DFT results

At the PBEsol level, Si5C (Imm2) (at 6 GPa) shows a volume of 15.4 Å³/atom. According to r2SCAN, Cd3ZnTe4 (I-42m) has a lowest optical phonon at the zone centre (negative if imaginary) of 38.95 cm⁻¹, a mean lattice thermal conductivity at 300 K of 4.850 W/(m K), a lattice thermal conductivity along the c axis at 300 K of 4.681 W/(m K) and a mean lattice thermal conductivity at 300 K with a single isotope of each element of 4.918 W/(m K). At the rev-vdW-DF2 level, TaNb7 (I4/mmm) shows a density of states within about 0.2 eV of the Fermi level of 1.492 states/eV per atom. At the PBEsol level, Ti4Nb3 (R-3m) shows a bulk modulus of 136 GPa. According to r2SCAN, Hf3Si (I4/mmm) has a volume of 19.6 Å³/atom. At the PBEsol level, Pb7STe6 (R-3m) shows a bulk modulus of 47 GPa. According to PBEsol, ZrVP (P-62m) has a net magnetic moment of 0.32 μB/atom. According to HSE06, Zn2BeSe3 (P3m1) (pressurized to 1 GPa) has a computed smallest direct gap of 3.022 eV. According to TPSS, W2GaAlSc2O12 (P-3) (remark: doubtful: it includes the strain energy of another functional's geometry) has a formation energy of -2.50 eV/atom. According to vdW-DF-C09, CaSrBaB2O6 (Cm) (remark: doubtful: it includes the strain energy of another functional's geometry) has a formation energy of -3.13 eV/atom. At the r2SCAN level, Sn2RuCo3Mn2 (Fmmm) shows a computed band gap of 0.00 eV. According to PBEsol, Al6P3AsSb2 (P3m1) has a lowest optical phonon at the zone centre (negative if imaginary) of 35.53 cm⁻¹, a mean lattice thermal conductivity at 300 K of 15.99 W/(m K), a lattice thermal conductivity across the c axis at 300 K of 20.90 W/(m K) and a mean lattice thermal conductivity at 300 K with a single isotope of each element of 16.05 W/(m K). At the LDA level, BaSr2ZnSi2O8 (P-3m1) (-1.5% biaxial strain in the (11-20) plane) shows a computed smallest direct gap of 4.697 eV. At the r2SCAN level, 2H delafossite AlAuO2 shows a lowest optical phonon at the zone centre (negative if imaginary) of 58.97 cm⁻¹. According to MACE-MPA-0 (machine-learned potential), HfPt2Ni (P4/mmm) has a volume of 15.3 Å³/atom. At the r2SCAN level, ZnHfCd (I4mm) shows a phonon-limited resistivity at 300 K of 16.6 μΩ cm. According to HSE06@PBE, Ga2BP3 (I-4m2) has a computed smallest direct gap of 1.408 eV. At the r2SCAN level, ZnPd5As (P4/mmm) (remark: without LO-TO splitting) shows a highest zone-center phonon frequency of 238 cm-1. At the r2SCAN level, CaHgO2 (P63/mmc) shows a lowest optical phonon at the zone centre (negative if imaginary) of 17.96 cm⁻¹, a mean lattice thermal conductivity at 300 K of 16.95 W/(m K), a lattice thermal conductivity across the c axis at 300 K of 15.47 W/(m K), a lattice thermal conductivity along the c axis at 300 K of 19.90 W/(m K) and a mean lattice thermal conductivity at 300 K with a single isotope of each element of 17.28 W/(m K). According to r2SCAN, Be3ZnCd2S4Se2 (P1) has a mean electronic relative permittivity of 5.640 and a long-wavelength refractive index (mean over directions) of 2.375. At the MACE-MPA-0 (machine-learned potential) level, HfAl2SrO6 (R3) shows a volume of 10.9 Å³/atom. At the PBEsol level, AlGa2InAs4 (I-42m) shows a volume of 24.0 Å³/atom. At the PET-OMat-S (machine-learned potential) level, Zn2AgMg (I-4m2) shows a formation energy of -0.11 eV/atom. At the HSEsol level, Cu5MoNbTi (P4/mmm) shows a density of states within about 0.2 eV of the Fermi level of 0.552 states/eV per atom. At the HISS level, AcCsSeS (P2/m) shows a computed band gap of 3.58 eV. According to rVV10, ruthenium monosilicide (Pnma) has a computed band gap of 0.00 eV. As measured, RuSi (P213) has a band gap of 0.31 eV (activated resistivity). At the MACE-MPA-0 (machine-learned potential) level, HfNbRuZn (I4/mmm) (+2.25% shear strain between [001] and [110]) (remark: doubtful: it relaxed to a cell whose proportions differ from the given one's by over 8%) shows a lowest optical phonon at the zone centre (negative if imaginary) of 70.00 cm⁻¹. According to HSE06, Pd5Hf (P2/m) has a volume of 15.6 Å³/atom. According to PBEsol, ferroelectric lithium metaniobate (R3c) ([0001] axis strained uniaxially by +2.4%) has a lowest optical phonon at the zone centre (negative if imaginary) of 149.5 cm⁻¹, a mean lattice thermal conductivity at 300 K of 3.834 W/(m K), a lattice thermal conductivity across the c axis at 300 K of 3.409 W/(m K), a lattice thermal conductivity along the c axis at 300 K of 4.684 W/(m K) and a mean lattice thermal conductivity at 300 K with a single isotope of each element of 3.839 W/(m K). In experiments on unstrained LiNbO3 (R3c), the thermal conductivity is 4.6 W/(m K), the thermal conductivity is 4.5 W/(m K) (single crystal, in the basal plane, 300 K) and the thermal conductivity is 4.4 W/(m K) (single crystal, along c, 300 K). According to HSE06, SnHg7 (Fm-3m) has a formation energy of 0.05 eV/atom. According to PBEsol, Pb4SeTe3 (Cmmm) has a formation energy of -0.41 eV/atom. According to r2SCAN, AuRb3C4N4 (R3c) (remark: without LO-TO splitting) has a highest zone-center phonon frequency of 2141 cm-1.